Computed values

Calculations on MgHgTeSe in R3m with AMSET without the carriers' screening of phonons (r2SCAN's bands fitted to HSE06's, with spin-orbit coupling) yield a fraction of hole scattering due to polar phonons in the pure crystal at 600 K of 94 %, a best-to-worst-axis S²σ ratio at 600 K from AMSET, at the hole concentration that maximises the best-axis S²σ of 62.6, a p-type PF_max (AMSET, best axis, 600 K) of 8.5 μW/(cm K²), an AMSET-predicted p-type electrical conductivity at a carrier density of 10¹⁹ cm⁻³ and T = 600 K of 47 S/cm and a μ_h (p = 10¹⁹ cm⁻³, 600 K, AMSET) of 30 cm² V⁻¹ s⁻¹.
With r2SCAN meta-GGA, we obtain for Sc6Se5S in C2/m (remark: only rough, in a semimetal) an intermediate-to-maximum principal plasma frequency ratio of 0.70.
Calculations on LaCrOSe2 in Pnma with r2SCAN meta-GGA yield a crystallographic density D_x of 6.21 g/cm³, an E_compound − E_competing phases of -35 meV/atom and a cohesive energy of 5.23 eV per atom.
With HSE06 hybrid DFT, we obtain for Ho2SeS2 in Fddd an E_form of -2.3 eV per atom.
With r2SCAN meta-GGA, we obtain for VReO4 in C2/m a cell volume per atom of 10 Å³ per atom.
With r2SCAN+rVV10, we obtain for Au4HgIn3 in Pmm2 a crystallographic density D_x of 13.45 g/cm³, an E_compound − E_competing phases of 18 meV/atom, a cohesive energy of 3.18 eV per atom and a DOS(E_F) of 0.31 per eV per atom.
Calculations on Li3LaBi2 in P-3m1 with HSE06 hybrid DFT yield an E_form of -0.9 eV per atom.
With r2SCAN meta-GGA, we obtain for LN-type zinc tin trioxide a κ_lat along the a axis at 300 K from the phonon Boltzmann equation in r2SCAN of 7.65 W/mK, a component of the lattice thermal conductivity tensor along b at 300 K (DFT-r2SCAN, BTE) of 7.65 W/mK, a r2SCAN BTE lattice thermal conductivity along c at 300 K of 8.73 W/mK, a Λ_50 at 300 K (phonon BTE, r2SCAN) of 57.4 nm, a Tr(κ_L)/3 of the isotopically pure material at 300 K (BTE, r2SCAN functional) of 8.11 W/mK and a Γ_4ph/Γ_total of heat-carrying phonons at 300 K (r2SCAN, BTE) of 13.0 %.
With r2SCAN+rVV10, we obtain for orthorhombic Sm(CO3)(OH) in P2_12_12_1 a modulus of rigidity of 47 GPa and an elastic modulus of 119 GPa.
With r2SCAN meta-GGA, we obtain for SrCa2Ag in Cmcm a majority-minus-minority spin polarisation of the current of 11 %, an ω_p,min over all directions of 3.03 eV, a plasma frequency maximized over polarization directions of 3.52 eV, a ρ_0λ of 20.6 10⁻¹⁶ Ω m², a resistivity–mean free path product along the most favorable axis of 17.9 10⁻¹⁶ Ω m² and a ρ × λ (worst-case axis) of 23.0 10⁻¹⁶ Ω m².
Measurements on AlAs (F-43m) find a band gap of 2.17 eV (298 K). With HSEsol, we obtain for B3 aluminium arsenide a computed energy band gap of 2.0 eV.
With r2SCAN meta-GGA, we obtain for Ti2WGa in Fm-3m a modulus of rigidity of 66 GPa and an elastic modulus of 176 GPa.
In experiments on Sr2CaWO6 (P21/c), the band gap is 3.51 eV (double perovskite, powder, optical gap quoted from earlier work). With HSE06 hybrid DFT, we obtain for double perovskite Sr2CaWO6 in P2_1/c a computed minimum direct energy gap of 4.69 eV and a computed band gap including spin-orbit coupling of 4.60 eV.
Calculations on monoclinic Nb6C5 in C2/m with r2SCAN meta-GGA yield a lowest principal value of ρ_e-ph at 300 K from r2SCAN with any correction for spin-orbit interaction of 28.55 μΩ·cm.
With the Bethe-Salpeter equation (on r2SCAN's bands), we obtain for Tl4MgCl6 in Im-3m a BSE-calculated electron–hole binding energy of the lowest-lying spin-singlet exciton of 0.517 eV, a lowest bright exciton oscillator strength for optimally polarised light of 1.0 per nm³, a total oscillator strength of the lowest bright exciton of 0.99 per nm³, an energy of the first non-dark singlet exciton relative to the lowest singlet of 59 meV and a first bright exciton energy above S_1 of 59 meV.
With r2SCAN meta-GGA, we obtain for CoMnO3 in R-3 an incompressibility of 204 GPa.
Calculations on MAX-phase Ti2AlN with anisotropic Eliashberg theory in r2SCAN yield a r2SCAN superconducting critical temperature from the anisotropic Eliashberg equations with any spin–orbit coupling (SOC) correction applied of 0.0 K.
Calculations on BaAgSeF in P4/nmm (temperature: 300) with DFT (PBEsol) yield a largest eigenvalue of the κ_l tensor at 300 K (Peierls–Boltzmann equation, DFT-PBEsol) of 1.37 W/mK, a κ_l,avg (300 K, isotopically pure, BTE, PBEsol) of 1.18 W/mK, a τ_4ph⁻¹/τ_tot⁻¹ of heat-carrying modes (300 K, BTE, PBEsol) of 25.9 %, a mean free path at which the normalised cumulative κ_ph reaches 0.5 at 300 K in PBEsol BTE calculations of 9.3 nm, a lattice thermal conductivity along the a axis at 300 K from the Boltzmann transport equation with the PBEsol functional of 1.37 W/mK and a b-axis lattice thermal conductivity κ_lat at 300 K (PBEsol, phonon BTE) of 1.37 W/mK.
With r2SCAN+U, we obtain for CuNiV4O12 in C2 a cell volume per atom of 13 Å³ per atom.
Calculations on PtTe in R-3m with the Boltzmann equation for a metal (on r2SCAN's electron-phonon coupling, with PBEsol's spin-orbit correction) yield a conduction-electron mean free path at 300 K calculated with r2SCAN plus any correction for spin-orbit interaction of 8.7 nm, a phonon contribution to the electrical resistivity at 300 K at the r2SCAN level, with any spin-orbit coupling (SOC) correction included of 15.64 μΩ·cm, a line resistivity at 8 nm linewidth and 300 K (square cross-section, r2SCAN with any spin-orbit coupling correction) of 25.0 μΩ·cm, a τ_Drude (300 K, r2SCAN, SOC-corrected where applicable) of 10.6 fs, a resistivity anisotropy ρ_max/ρ_min of 2.42 and a ρ_el-ph (T = 300 K, lowest-resistivity direction) of 12.58 μΩ·cm.
With Meep, on r2SCAN, we obtain for La2CuAu2 in Immm a wire-grid polarizer extinction ratio at 193 nm of 18.2 dB and a TM transmittance of the wire-grid polarizer at 193 nm of 28 %.
With phonons at Γ and the response to a field (r2SCAN+rVV10), we obtain for HfSnS3 in Pnma (temperature: 300, carriers: holes, doping: 19) a low-frequency dielectric constant used as input to AMSET of 20.6 and an effective energy of the polar optical phonons of 26 meV.
With r2SCAN meta-GGA, we obtain for ZrNb5C5 in C2/m an avg. imaginary dielectric constant from band-to-band transitions (800–2500 nm) of 33.2, an average 700–1350 nm optical absorption per particle volume for a small spherical nanoparticle in water of 5.2 μm² per μm³ and an average 400–700 nm optical absorption per particle volume for a small spherical nanoparticle in water of 13.4 μm² per μm³.
Calculations on La2TiO5 in Pnma with HSE06 hybrid DFT yield a computed energy band gap of 5.2 eV.
Calculations on ordered Ga0.75Al0.25N in Cm with r2SCAN meta-GGA (remark: without LO-TO splitting) yield an ω_max(Γ) of 712 cm^-1.
Calculations on Na2ZrS3 in C2/m with r2SCAN meta-GGA yield an E_form of -1.7 eV per atom.
Calculations on CsNa2P in Pmmn with the Bethe-Salpeter equation for an X-ray absorption spectrum (on r2SCAN's bands) yield a P K-edge XANES first-peak cross section (BSE) of 0.22 Mb.
With r2SCAN+rVV10, we obtain for CoAsS in P213 a modulus of rigidity of 123 GPa and an elastic modulus of 290 GPa.
With r2SCAN, for one domain at 0 K, we obtain for Mg2GaSbN4 in Pc an absolute c-axis piezoelectric strain coefficient d_33 of 7.2 pC/N.
With r2SCANh, we obtain for LuAuO2 in R-3m (remark: without LO-TO splitting) an ω_max(Γ) of 675 cm^-1.
Calculations on Ti2PtGa in I4/mmm with r2SCAN meta-GGA yield a cell volume per atom of 16 Å³ per atom.
Calculations on Nd4Mg3Co2 in P2/m with r2SCAN meta-GGA (remark: 4f moments left out; the magnetic order is undecided) yield a magnetic moment per atom of 0.0 Bohr magnetons per atom.